Computed values

- hexagonal perovskite barium nickel trioxide, ε_biax = -0.75% in the (10-10) plane: DFT-PBEsol (remark: doubtful) average high-frequency dielectric constant 6.340, orientationally averaged refractive index in the long-wavelength limit 2.518
- zinc-blende ZnS, +1.6% equibiaxial strain in (110), other strain components zero: vdW-DF3-opt1 computed minimum direct band gap 1.815 eV; vs experimental value: unstrained ZnS (sphalerite, F-43m): band gap = 3.6 eV
- HfAuCuAl in F-43m: DFT-PBEsol bulk modulus K 153 GPa
- Sn4GeSi3 in Cm: GFN1-xTB (tight binding) volume per atom 27.7 Å³ per atom
- Ga5N4As in I-4m2: DFT-r2SCAN ρ 6.022 g/cm3, average nearest-neighbor distance ⟨d_NN⟩ 2.019 angstrom, unit cell dimension a 3.350 angstrom, cell parameter along the c axis 23.56 angstrom, average distance from the Ga site to the atoms in its nearest-neighbour shell 1.984 angstrom
- In3AlPAs3 in R3m: DFT-PBEsol unit cell dimension a 4.193 angstrom, cell parameter along the c axis 41.10 angstrom, ρ 4.994 g/cm3, average nearest-neighbor distance ⟨d_NN⟩ 2.533 angstrom
- MoHgInF6 in P312: DFT-r2SCAN total magnetic moment per atom 0.11 μB/atom
- 2H-YCuO2 in P63/mmc, +2.4% shear strain between [11-20] and [1-100]: AM05 ΔE vs. the undeformed cell 1.627 meV/atom, shear component of the stress tensor 1.413 GPa
- strontium zincate (SrZnO2) in R-3m, ε_biax = -1% in the (10-10) plane: r2SCAN+D4 volume per atom 18.4 Å³ per atom; vs experimental value: unstrained SrZnO2 (Pnma): volume = 13.90 Å³/atom (diffraction)
- BaPdIn in P-6m2: DFT-PBEsol ΔE_f -0.52 eV per atom
- MgNiO2 in Pmmm, -3% uniaxial strain along [001]: PBEsol+U total magnetic moment per atom 0.00 μB/atom
- LaPt2GaGe in I4mm: PET-OMAD-S (machine-learned potential) volume per atom 18.9 Å³ per atom
- SrCa3Te2S2 in Cmmm, ε_biax = -1.5% in the (001) plane: DFT-PBEsol ΔE vs. the undeformed cell 3.823 meV/atom, mean in-plane stress σ_∥ (positive = tensile) -1.486 GPa
- SrTaO3 in Imma: DFT (LDA) density of electronic states g(E) within roughly 0.4 eV on either side of the Fermi level 0.219 states/eV per atom
- SnBrI in C2/m: r2SCAN+rVV10 (remark: without LO-TO splitting) highest phonon wavenumber at q = 0 (without LO–TO splitting) 145 cm⁻¹
- SrNi2Cd in R-3m: DFT-r2SCAN (remark: doubtful) average v_F 4.848 10⁵ m/s
- Mg6SiAl in P4/mmm: r2SCAN+SOC (remark: doubtful: the k-mesh, or the interpolation on it, may be too coarse) density of electronic states g(E) within roughly 0.2 eV on either side of the Fermi level 0.380 states/eV per atom
- Ru3CuAl2 in P4/mmm: DFT-HSE06 computed band gap 0.00 eV
- delafossite AgAlO2 in R-3m, +1.6% biaxial strain in the (0001) plane: DFT-r2SCAN ΔE vs. the undeformed cell 6.271 meV/atom, mean in-plane stress σ_∥ (positive = tensile) 5.821 GPa
- Ge3Si in P-4m2, under 8 GPa: DFT-r2SCAN unit cell dimension a 3.857 angstrom, cell parameter along the c axis 5.444 angstrom, ρ 5.042 g/cm3, average nearest-neighbor distance ⟨d_NN⟩ 2.351 angstrom, shortest Ge nearest-neighbour distance 2.342 angstrom, maximum first-shell bond length around germanium 2.379 angstrom
- InGa3Te2Se2 in R3m: DFT (LDA) volume per atom 27.4 Å³ per atom
- PdPt4Ag4 in I4/mmm: DFT-PBEsol bulk modulus K 195 GPa
- CsBiF4 in P4/mmm: DFT (LDA) elastic constant C33 121.6 GPa, elastic constant C44 21.18 GPa, ν_H 0.330, isotropic aggregate V_P 4.100 km s⁻¹, speed of sound (shear waves, polycrystal) 2.065 km s⁻¹, Debye temperature (elastic) 264.0 K
- Ca4Co2NiPtN4 in Fmmm: MACE-MPA-0 (machine-learned potential) G_H 49.85 GPa, Young's modulus E in the Hill approximation 128.6 GPa, max. Γ phonon freq. (computed cell) 876.0 cm⁻¹, E_mix (ref. Ca2CoNiN2 and Ca2CoPtN2, both Pmmm) -8.775 meV/atom, ν_H 0.290, isotropic aggregate V_P 5.656 km s⁻¹
- ScMo2Al4 in I4/mmm: WC density of electronic states g(E) within roughly 0.2 eV on either side of the Fermi level 0.505 states/eV per atom
- In6WO12 in R-3, ε_biax = +1.5% in the (0001) plane: PET-OMAD-S+D3(BJ) (machine-learned potential) ΔE vs. the undeformed cell 4.329 meV/atom, mean in-plane stress σ_∥ (positive = tensile) 3.717 GPa
- PtAg in Pm-3m: BEEF-vdW (remark: without LO-TO splitting) highest phonon wavenumber at q = 0 (without LO–TO splitting) 160 cm⁻¹
- Pt2SSe2Te in P3m1: HSEsol computed band gap 0.00 eV
- calcium dichloride (CaCl2) in R-3m: r2SCAN+D3(BJ) volume per atom 27.5 Å³ per atom; vs experimental value: CaCl2 (Pnnm): volume = 28.09 Å³/atom (diffraction)
- InAlP2 in P-4m2, under 1.5 GPa: DFT-HSE06 unit cell dimension a 3.993 angstrom, cell parameter along the c axis 11.31 angstrom, ρ 3.752 g/cm3, average nearest-neighbor distance ⟨d_NN⟩ 2.428 angstrom, shortest In nearest-neighbour distance 2.511 angstrom, maximum first-shell bond length around indium 2.520 angstrom
- LaPtSn in P-6m2: DFT-HSE06 lowest zone-center optical phonon frequency (negative if imaginary) 79.79 cm⁻¹
- NaLi3Zr2Se6 in C2: DFT-r2SCAN reciprocal of the direction-averaged inverse hole effective mass 0.457 m0, max. Γ phonon freq. (computed cell) 287.0 cm⁻¹, E_mix (ref. Na2ZrSe3 and Li2ZrSe3, both C2/m) 6.600 meV/atom